Calculated properties

Mo2Ru3Cu2Rh (Amm2) by PET-OMat-S (machine-learned potential) => lowest optical-branch frequency at the BZ center (negative for an imaginary mode) 55.67 cm⁻¹
Zr₃S₄Te₂ (P-3m1), ε_biax = -1% in the (0001) plane by rVV10 (remark: without LO-TO splitting) => highest Γ-point phonon frequency 313 cm⁻¹
In₃PdCu₂Y₃ (P-62m) by HSE06 => E_form -0.66 eV per atom
Mg₃SSe₂ (Immm) by r²SCAN (remark: without LO-TO splitting) => highest Γ-point phonon frequency 260 cm⁻¹
InAuPd (Imma), in the NiAuIn lattice by PBEsol (remark: without LO-TO splitting) => highest Γ-point phonon frequency 297 cm⁻¹
FeSi-type SnRh by PET-OMAD-S (machine-learned potential) => E_form -0.51 eV per atom
wolframite-type NbScO₄ by PBEsol => volume per atom 11.5 Å3/atom
Sn₂Pb₂TeSSe₂ (Pm) by PBEsol => E_form -0.43 eV per atom
InAu2AsTe4 (P1) by PBEsol => calculated electronic band gap 0.27 eV
Zr2PtS6 (P-3m1) by LDA => volume per atom 19.7 Å3/atom
ZnMg₄O₅ (Immm), ε_biax = -1% in the (010) plane by PBEsol => calculated smallest direct gap 3.574 eV
wurtzite GaN (P6₃mc), +1.2% [1-100] uniaxial strain by PBEsol (remark: without LO-TO splitting) => highest Γ-point phonon frequency 674 cm⁻¹ [experiment: unstrained GaN (P63mc): highest zone-centre phonon = 692 cm⁻¹ (300 K, inelastic x-ray scattering)]
rutile MgF2 (P42/mnm) by PET-OMAD-S (machine-learned potential) => lowest optical-branch frequency at the BZ center (negative for an imaginary mode) -38.71 cm⁻¹
Cd5MgSSe5 (R3) by HSE06 => volume per atom 27.9 Å3/atom
MgCN₂ (R-3m) by HSE06+BSE => binding energy E_b of the lowest-energy direct exciton 1.508 eV, 589 nm refractive index with excitonic contributions included 1.968
NaAlTe2 (P-3m1) by PBEsol => CBM effective mass 0.32 m0
Sn₂Ca (P-3m1), +4.5% [11-20] uniaxial strain, lateral dimensions fixed by LAK (remark: doubtful) => ΔE vs. the undeformed cell 10.20 meV/atom
Sn4SiGe3 (Cm) by r²SCAN => volume per atom 28.4 Å3/atom
Mg₃Cd₄Se₂Te₅ (R3m) by HSE06 => volume per atom 32.6 Å3/atom
L10 PtFe, in the RuPt lattice by vdW-DF-cx => lowest optical-branch frequency at the BZ center (negative for an imaginary mode) 120.7 cm⁻¹
InAgIrMg (F-43m) by HSE06 => volume per atom 17.1 Å3/atom
Ga₂ScYN₄ (P4mm) by AM05 => lowest optical-branch frequency at the BZ center (negative for an imaginary mode) -223.2 cm⁻¹
PtNiCa₂N (P4/mmm) by PET-OMat-S (machine-learned potential) (remark: without LO-TO splitting) => highest Γ-point phonon frequency 869 cm⁻¹
B₅P₃AsSb (R3m) by GFN1-xTB (tight binding) => c13 59.11 GPa, c33 344.9 GPa, c44 103.0 GPa, Poisson's ratio (Voigt–Reuss–Hill average) 0.194, calculated Vickers hardness (empirical relation) 17.88 GPa, longitudinal sound velocity v_l (polycrystalline) 8.454 km/s